DFT results

Li3Be2PO4F4 (space group C2, monoclinic), spin-unpolarized; r2SCAN; density 2.70 g/cm³; cohesive energy 5.16 eV/atom
tetragonal InTe (space group I4/mcm); r2SCAN+rVV10; volume 32 Å³ per atom [expt.: InTe (Fm-3m): volume 29.22 Å³/atom (diffraction)]
Lu3O4 (space group C2/c, monoclinic); r2SCAN; volume 15 Å³ per atom
VO (space group C2/m); r2SCAN+DMFT at 600 K, paramagnetic; largest instantaneous local moment along one axis by DMFT 2.48 μB; paramagnet's largest lasting local moment along one axis by DMFT 2.10 μB; gap of the paramagnet by DMFT 0.0 eV
Cu2AgAsO4 (space group I4/mcm, tetragonal); r2SCAN+rVV10; formation energy -0.8 eV per atom
MgB2C2 (space group Pbcn); r2SCAN+rVV10; shear modulus 113 GPa; Young's modulus 275 GPa
AlSbF8 (space group C2/m); HSE06; computed least direct gap 6.95 eV; computed band gap with spin-orbit coupling 6.94 eV
Sr2N3H (space group Cc); HSE06; largest atomic moment 0.28 μB; magnetisation 0.00 T
FrMoO3F (space group Cmm2); r2SCAN+rVV10; formation energy -2.5 eV per atom
PdSi6 (space group R-3m, rhombohedral); r2SCAN; volume 18 Å³ per atom
tetragonal CuSrO2; HSE06; computed band gap 2.1 eV [expt.: CuSrO2 (phase not stated): optical gap 1.8 eV (charge-transfer gap)]
Al3CuTe5(010) surface (space group P1, triclinic); r2SCAN (remark: may be polar); surface energy 0.5 J/m²
Be2BCN (space group Pmmn, orthorhombic); HSE06; computed band gap 2.1 eV
Be3(BO3)(CO3)(OH) (space group P21); HSE06; volume 10 Å³ per atom
YCo4Ir (space group P-6m2); r2SCAN; magnetisation μ0M in r2SCAN 1.01 T; self-consistent anisotropy field in r2SCAN 59.3 T; self-consistent bound on the energy product in r2SCAN 203 kJ/m³; self-consistent magnetic hardness κ in r2SCAN 5.41
FrK2As (space group P-3m1); r2SCAN; density 3.69 g/cm³; energy above competing phases 1 meV/atom
SnTiSc2O6 (space group P21/m, monoclinic); r2SCAN+rVV10; density 4.34 g/cm³; energy above competing phases 73 meV/atom; cohesive energy 6.58 eV/atom
Mn4V4C(001) surface (space group P4/mmm, tetragonal); r2SCAN; surface energy 1.8 J/m²
TiSc4N4 (space group I4/m, tetragonal); r2SCAN+DMFT at 600 K with a fixed double counting, paramagnetic; paramagnet's gap by DMFT 0.0 eV; mass enhancement by DMFT 1.13; electronic heat capacity coefficient γ by DMFT, per formula unit 7.4 mJ/(mol K²); largest instantaneous local moment along one axis by DMFT 1.47 μB; paramagnet's largest lasting local moment along one axis by DMFT 0.20 μB
CaRu2O4 (space group Pnma); r2SCAN; net magnetic moment 0.0 μB per atom
Au4Cu2O3 (space group P-4m2, tetragonal); r2SCAN; net magnetic moment 0.0 μB per atom
SrRuO5 (space group P-1); r2SCAN; largest atomic moment 0.57 μB; magnetisation 0.00 T; size of the spin polarisation at Fermi level 0.00 %; lead of parallel spins over the best other order -7 meV per magnetic atom
GeIrF8 (space group P21212, orthorhombic); r2SCAN+rVV10; density 5.80 g/cm³; energy above competing phases 7 meV/atom; cohesive energy 3.95 eV/atom
MgTaO3 (space group R32); r2SCAN; computed band gap 0.6 eV